Calculated properties

LDA gives Ba3SnO5 (space group P-43m) (on the lattice of Ba3GeO5) (remark: doubtful) a mh* (harmonic average over directions) of 0.935 m0.

AM05 predicts that Ta₄SnC₂As (space group P6̄m2, #187) (remark: doubtful: it includes the strain energy of another functional's geometry) has a formation energy of -0.5 eV atom⁻¹.

r²SCAN+rVV10 gives TiSnPtSe6 (space group P3m1) a D(E) averaged from about 0.2 eV below to about 0.2 eV above EF of 0.143 states/eV per atom.

r²SCAN predicts that Ba₂CuO₂Cl₂ (space group I4/mmm, #139) has an average volume per atom of 20 Å^3/atom.

PET-MAD-S 1.6+D3(BJ) (machine-learned potential) predicts that InGa₇Se₅S₃ (space group P3m1, #156) ((0001)-plane biaxial strain: -1.5%) has a strain-induced change in total energy of 4.341 meV per atom and a direction-averaged in-plane stress σip (positive for tension) of -2.011 GPa.

r²SCAN gives SiO₂ (space group Cc, #9) ((001)-plane biaxial strain: +0.75%) (remark: doubtful) a mh* (harmonic average over directions) of 2.245 m0.

r²SCAN predicts that Pt₅Ni₃ (space group Cmmm, #65) has an average volume per atom of 14 Å^3/atom.

LDA predicts that Mo₈Ni (space group I4/mmm, #139) (at the lattice parameters of V₈Ni) has a D(E) averaged from about 0.2 eV below to about 0.2 eV above EF of 0.937 states/eV per atom.

PBEsol+DMFT gives AgAlTiSe4 (space group I-4) a max. long-lived d moment (PM state) of 0.051 μB and a largest unscreened (instantaneous) d-shell local moment of 1.484 μB.

PBEsol predicts that Pt₅InGe (space group P4/mmm, #123) has an average volume per atom of 16 Å^3/atom.

SCAN predicts that RaCrS₂ (space group P4/nmm, #129) (collinear AFM, moments changing sign from one (110) plane to the next) has a largest local magnetic moment (spin contribution) of 3.487 μB.

BEEF-vdW predicts that Co2Pt2Ni3 (space group Cm) has a net spin moment of 0.9 μB/atom.

HSE06 predicts that Au4Ag2Li3 (space group C2/m) has a D(E) averaged from about 0.2 eV below to about 0.2 eV above EF of 0.221 states/eV per atom.

PBEsol gives Ag3Al4 (space group R-3m) an average volume per atom of 16 Å^3/atom.

r²SCAN predicts that ScPt₂Cd (space group P4/mmm, #123) has a formation energy of -0.9 eV atom⁻¹.

TASK gives CaCdPH (space group P6₃mc, #186) a mh* (harmonic average over directions) of 0.717 m0.

HSE06 gives Sc5Ag4Li (space group P4/mmm) a D(E) averaged from about 0.2 eV below to about 0.2 eV above EF of 0.663 states/eV per atom.

HSE06+D3 gives C₄H₆N₄O₃S₂ (space group P1̄, #2) (1 GPa) a computed smallest valence-to-conduction band gap at the same k-point of 4.529 eV.

r²SCAN gives BaZn₂Si (space group Cmcm, #63) a density of 5.367 g/cm^3, a mean NN distance of 2.753 angstrom, an a of 4.186 angstrom, a unit cell dimension b of 12.46 angstrom, a length of lattice vector c of 7.028 angstrom and a minimum pair distance r_min around Zn sites of 2.537 angstrom.

PBEsol+DMFT predicts that Ba₂NiCu₃Si₂ (space group P3m1, #156) has a max. long-lived d moment (PM state) of 0.059 μB, a largest unscreened (instantaneous) d-shell local moment of 0.926 μB and a quasiparticle mass enhancement 1/Z of 1.086.

r²SCAN+D3(BJ) predicts that COTe (space group R3m) has a lowest optical-branch frequency at the BZ center (negative for an imaginary mode) of 77.83 1/cm.

Experiment gives CdS (P63mc) an electron mass of 0.21 m_e (average weighted mass). PBEsol predicts that CdS (space group P3m1, #156) has a CBM effective mass of 0.11 m0.

HSE06 gives Y₃CuSe₆ (space group P1̄, #2) (ε_[001] = +2%, uniaxial) (remark: doubtful) a computed band-gap energy of 0.2 eV.

SCAN+rVV10 predicts that Sr₂Bi₂O₇ (space group C2/m, #12) has a computed smallest valence-to-conduction band gap at the same k-point of 1.545 eV.

Experimentally, MgSiN2 (wurtzite-type superstructure, orthorhombic, Pna21) has a band gap of 5.6 eV (powder, X-ray absorption and emission spectroscopy). LAK gives chalcopyrite MgSiN₂ (space group I4̄2d, #122) a computed band-gap energy of 4.5 eV.

SevenNet-l3i5 (machine-learned potential) predicts that CePdIn₂ (space group Cmcm, #63) has an average volume per atom of 23 Å^3/atom.

PET-MAD-S 1.6 (machine-learned potential) gives YCd₂Al₂ (space group I4/mmm, #139) an average volume per atom of 22 Å^3/atom.

HSE06+D3 predicts that C₅N₄ (space group R3c, #161) (applied [11̄00]–[112̄0] shear of +4.5%) (remark: doubtful) has a CBM effective mass of 2.35 m0.

r²SCAN predicts that CdHg₃S₂TeSe (space group Amm2, #38) has an average volume per atom of 29 Å^3/atom.

PBEsol+DMFT gives HfMo2CrN4 (space group P3m1) a computed band-gap energy of 0.0 eV.

r²SCAN predicts that Na₃SeO₄F (space group I4/mcm, #140) has a computed band-gap energy of 4.4 eV.

PET-OMat-S (machine-learned potential) predicts that cubic quadruple perovskite LaMn₇O₁₂ has an average volume per atom of 11 Å^3/atom.